Crystal	Symmetry	System	Theory	Remark	Result	measured
monoclinic FeSeO	P21/c	under 20 GPa	HSE	-	calculated band gap 2.92 eV	-
cubic TaMoNiAl	F-43m	uniaxial strain ∥ [001]: -0.75%	r²SCAN	-	density of states within about 0.2 eV of the Fermi level 0.345 states/eV per atom; mean Fermi velocity 2.229 10⁵ m/s; energy relative to the unstrained cell 0.622 meV/atom; uniaxial stress, positive in tension -1.702 GPa	-
ZrTaFe3Co	R3m	-	GGA-PBEsol	-	magnetic moment 0.00 μB per atom	-
monoclinic GaAl2Te3	C2/m	-	SevenNet-0+D3(BJ) (machine-learned potential)	without LO-TO splitting	highest zone-center phonon 362 cm⁻¹	-
delafossite RhPdO2	-	uniaxial strain ∥ [0001]: -2.4%	WC	-	density of states within about 0.2 eV of the Fermi level 0.181 states/eV per atom; mean Fermi velocity 4.896 10⁵ m/s	-
tetragonal carbon diselenide	P42/mnm	-	rVV10	-	calculated smallest direct gap 1.958 eV	-
hexagonal MoTiS2Se2	P-6m2	-	optB88-vdW	-	density of states within about 0.2 eV of the Fermi level 0.380 states/eV per atom	-
orthorhombic ordered InTe0.5Se0.5	Fmmm	ε_biax = -1.5% in the (010) plane	r²SCAN	-	volume 30.5 Å³ per atom	-
Mg3Pt4Ga	P4/mmm	-	GGA-PBEsol	without LO-TO splitting	highest zone-center phonon 318 cm⁻¹	-
tetragonal Pb3Mg2S5	I4/mmm	-	r²SCAN	-	volume 23.6 Å³ per atom	-
rhombohedral CaHgPH	R-3m	-	GGA-PBEsol	-	volume 18.2 Å³ per atom	-
monoclinic Ti2SnSSe5	Cm	-	rev-vdW-DF2	-	formation energy -0.86 eV per atom	-
hexagonal IrCo11	P-62m	-	SevenNet-l3i5 (machine-learned potential)	without LO-TO splitting	highest zone-center phonon 284 cm⁻¹	-
brannerite-type ZnV2O6	C2/m	-	GGA-PBEsol	doubtful	electron effective mass 1.64 electron masses	-
monoclinic FeCo2Pt5Ni2	P2/m	-	GGA-PBEsol	-	lowest optical phonon at the zone centre (negative if imaginary) 54.03 cm⁻¹	-
antiperovskite Sc3InN	-	under 4.5 GPa	LAK	-	volume 17.7 Å³ per atom	Sc3InN (Pm-3m) at ambient pressure: volume = 17.60 Å³/atom (diffraction)